SiC in P-6m2
functional: DFT-PBE
V/N: 9.3 Å³ per atom
measured: SiC (24-layer polytype, R3m): volume = 10.37 Å³/atom (diffraction)

MoTaS2Te2 in P-6m2, hexagonal, -0.8% axial strain in the [0001] direction
functional: rev-vdW-DF2
V/N: 21.4 Å³ per atom

NiPt2Fe in Pmmm, orthorhombic
functional: DFT-PBE
V/N: 13.7 Å³ per atom

Al4P3Sb in Amm2, orthorhombic
functional: DFT-PBE
V/N: 23.0 Å³ per atom

SnCoCu2 in Fm-3m, cubic
functional: WC
V/N: 13.3 Å³ per atom

PbSn2SSe2 in P-3m1, -2.4% biaxial strain in the (11-20) plane
functional: PET-OMat-S (machine-learned potential)
V/N: 26.8 Å³ per atom

AuCu3-type Sn3La
functional: PET-MAD-S 1.6 (machine-learned potential)
V/N: 27.2 Å³ per atom
measured: volume = 27.17 Å³/atom (diffraction)

Nb3Hf in P-6m2, hexagonal
functional: DFT-PBEsol
V/N: 18.7 Å³ per atom